Calculated properties

At the rigid-ion Morse (force field) level, SrTiO3 (Amm2) (remark: doubtful) shows an average volume per atom of 12.1 Å³ per atom. Measurements on SrTiO3 (Pm-3m) find a volume of 11.91 Å³/atom (diffraction).

According to PBE, ordered Hf0.5Zr0.5O2 (P-4m2) (-0.5% biaxial strain in the (001) plane) has a (001) out-of-plane strain of 0.215 %.

According to r2SCAN, In4GaAsSb4 (Cm) has a formation enthalpy of -0.26 eV atom⁻¹.

According to PBE+D3(BJ), Fe2PBr (P4mm) (no spin) has an average volume per atom of 16.9 Å³ per atom.

According to PBEsol+D3, InAlNSb (P3m1) (+4.5% shear strain between [11-20] and [1-100]) has an electronic density of states near the Fermi level (within about 0.2 eV) of 0.235 states/eV per atom.

At the PET-MAD-S 1.6 (machine-learned potential) level, IrSeTe (Pmn2_1) shows an average volume per atom of 22.0 Å³ per atom.

At the LDA level, ZrMoN2 (P-6m2) (-0.75% biaxial strain in the (0001) plane) shows an electronic density of states near the Fermi level (within about 0.2 eV) of 0.265 states/eV per atom.

At the vdW-DF2 level, MnNiH4 (P4/mmm) (remark: doubtful: a reported test of magnetic order or of stability may not show what is said of it) shows a net magnetic moment μ of 0.48 μ_B/atom.

At the PBE level, a sheet of ZrPtS4 (-1% uniaxial strain in its plane, at right angles to a shortest lattice vector) shows an EA of 5.25 eV.

According to PBEsol, GeO2 (Pa-3) (at 3 GPa) has an average volume per atom of 8.6 Å³ per atom. When GeO2 (P42/mnm) at ambient pressure is measured, the volume is 9.26 Å³/atom (diffraction).

At the SCAN level, TiV2NbO8 (Cmm2) shows an electronic density of states near the Fermi level (within about 0.4 eV) of 0.259 states/eV per atom, a spin polarization near the Fermi level of 99.38 % and a maximum local spin moment of 1.473 μB.

According to r2SCAN, Mg3Cu2O5 (Immm) has an electronic density of states near the Fermi level (within about 0.2 eV) of 0.505 states/eV per atom, a spin polarization near the Fermi level of -100 % and a maximum local spin moment of 0.652 μB.